Computed values

Compound	Symmetry	Case	experiment	Functional	Remark	Calculated band gap [eV]
MgCd2Zn2Se5	R3m	(11-20) surface, 8.3 Å film	-	HSE06	-	2.64
tetragonal In2 Mg1 Se4	I4̄2m, no. 121	-	-	PBEsol	-	0.97
tetragonal Ca1 In1 Mg1(001) surface	P4/nmm, no. 129	slab thickness = 16.4 Å	-	HSE06	-	0.00
tetragonal In5 Ir1 Rh4(101) surface	P4/mmm, no. 123	slab thickness = 12.2 Å	-	PBEsol	-	0.00
Lu6IrO12	R-3	-	-	HISS	-	2.74
hexagonal CdTe	-	-	CdTe (P63mc): band gap 1.47 eV (film, UV-Vis absorption)	HSE06	-	1.56
rhombohedral F6 Mg1 Sn1(112̄0) surface	R3̄, no. 148	slab thickness = 13.3 Å	-	HSE06	-	7.14
KCrO2	P63/mmc	-	-	r2SCAN	not the ground state	2.30
CaZrNb2O8	I-4m2	-	-	HSE06	-	4.70
C1 Fe2	-	(010) surface slab, roughly 10 Å in thickness, outermost Fe sites occupied by Ni	-	HSE06	-	0.00
tetragonal Al1 Cu4 Zn4(110) surface	I4/mmm, no. 139	slab thickness = 11.0 Å	-	HSE06	-	0.00
rhombohedral Al1 H1 Rb1 Sb1(112̄0) surface	R3m, no. 160	slab thickness = 8.7 Å	-	HSE06	-	1.73